Calculated properties

Crystal  Space group  System  Theory  Remark  Result  experimental value
perovskite potassium trifluorozincate  -  -  r²SCAN  doubtful  density 4.035 g/cm³  density = 4.024 g/cm³ (cubic perovskite, 295 K, X-ray density)
alpha-MnMoO4-type chromium orthovanadate  C2/m  at 3 GPa  r²SCAN  -  maximum site-projected spin moment 2.764 Bohr magnetons  CrVO4 (CrVO4 type, Cmcm) at ambient pressure: ordered moment = 2.1 μB (for Cr, neutron diffraction)
Cs2KTiF6  Fm-3m  -0.75% biaxial strain in the (111) plane  GGA-PBEsol  -  average volume per atom 18.4 Å³ per atom  unstrained Cs2KTiF6 (Fm-3m): volume = 18.93 Å³/atom (diffraction)
Cs2AgSiBr5Cl  I4mm  -  DFT-LDA  -  D(E) averaged from about 0.2 eV below to about 0.2 eV above E_F 0.111 states/eV per atom  -
C2H12Ga2N2  P21/c  +1.5% shear strain between [001] and [010]  rVV10  -  electron effective mass 1.00 m₀  -
AuPd4Sb  R-3m  -  HSE  -  average volume per atom 19.1 Å³ per atom  -
KMgBiI6  P312  at 3 GPa  PBEsol+D3(BJ)  -  electron effective mass 0.55 m₀  -
YOI  R-3m  -  HSE06+D3  -  density 5.425 g/cm³; average distance from each atom to its closest neighbor 2.533 Å; a 3.890 Å; cell length c 32.48 Å; mean distance between the iodine site and the 3 closest atoms 3.121 Å  -
RhZn2Ga  P21/m  +1% biaxial strain in the (001) plane, other dimensions held  GGA-PBEsol  -  D(E) averaged from about 0.2 eV below to about 0.2 eV above E_F 0.388 states/eV per atom; E_strain 2.342 meV atom⁻¹; average in-plane stress (tensile positive) 3.085 GPa  -
AgC2N3 (silver(I) dicyanamide)  Pnma  -  GAM  doubtful: it includes the strain energy of another functional's geometry  formation energy from the elements 0.33 eV atom⁻¹  -
Ag2CuInS4  I-42m  +1.6% biaxial strain in the (001) plane  r²SCAN  -  a 5.548 Å; cell length c 11.48 Å; density 4.907 g/cm³; average distance from each atom to its closest neighbor 2.351 Å; shortest Ag–X distance (X in the first shell) 2.491 Å; longest center-to-vertex distance in the Ag coordination polyhedron 2.491 Å  -
NaUSe4  R-3m  -  r²SCAN  -  D(E) averaged from about 0.2 eV below to about 0.2 eV above E_F 1.067 states/eV per atom  -
Be8ZrTa3  Fmmm  -  GGA-PBEsol  without LO-TO splitting  top zone-centre optical mode 718 cm^-1  -
K2UO4  I4/mmm  -  GGA-PBEsol  doubtful  hole conductivity effective mass (directional harmonic mean) 4.130 m₀  -
C6H8Al2O4  P-1  -  rVV10  -  average volume per atom 9.8 Å³ per atom  -
Lu2Se3 (lutetium sesquiselenide)  R-3  -  SevenNet-l3i5 (machine-learned potential)  -  formation energy from the elements -1.83 eV atom⁻¹  -